Task: estimate the DFT-PBEsol result for NbSiP in P4/nmm, tetragonal.
Answer: density of states within about 0.4 eV of the Fermi level 0.224 states/eV per atom

Task: estimate the DFT-PBE result for a neutral Si-on-Co antisite in IrCoSi4 in R-3m, rhombohedral (24-atom cell, chemical potentials of the pure elements) (remark: doubtful: it includes the strain energy of another functional's geometry).
Answer: formation energy 2.74 eV

Task: estimate the DFT-PBE result for CaCdF4 in Pmmn, orthorhombic.
Answer: calculated widest gap near the Fermi level 4.167 eV and calculated gap between filled and empty levels 4.167 eV

Measurements on WSe2 (P63/mmc) find a work function of 3.95 eV (monolayer, film, UPS).
Q: What does PBE+D3(BJ) give for a free-standing 2D crystal of Td-tungsten diselenide (2 monolayers)?
A: The work function is 4.95 eV.

Measurements on SnS2 (P-3m1) find an ionisation energy of 6.44 eV (single crystal, 300 K, slight surface contamination, possible band bending, XPS).
Q: What does HSE06@PBE give for the (110) face of tin disulfide in I-42d, tetragonal (film 10.2 angstroms in thickness)?
A: The ionization potential is 7.24 eV.

Q: What does HSE06@PBE give for the (11-20) face of CdZnSeTe in R3m, rhombohedral (film 4.3 angstroms in thickness)?
A: The calculated smallest direct gap is 2.874 eV.

Task: estimate the DFT (LDA) result for a Hg atom occupying a Ga lattice site (next to 1 Ga and 3 Se) in In2Ga2SSe3 in P3m1, trigonal (1 of 8 replaced) (remark: doubtful).
Answer: net spin moment of the cell 0.000 μB and largest spin moment on one atom 0.000 μB

Q: What does SevenNet-l3i5+D3(BJ) (machine-learned potential) give for the (100) face of t-hafnium oxide (film 8.9 angstroms in thickness)?
A: The surface energy is 1.80 J/m².